C13H6S12 (P-1): calculated and measured properties

Volume: calculated: rVV10 14.95 Å³/atom; r²SCAN+rVV10 14.95 Å³/atom; r²SCAN+D3(BJ) 14.86 Å³/atom; r²SCAN+D4 15.18 Å³/atom; HSE06+D3 15.92 Å³/atom | experiment: 15.35 Å³/atom (150 K, diffraction)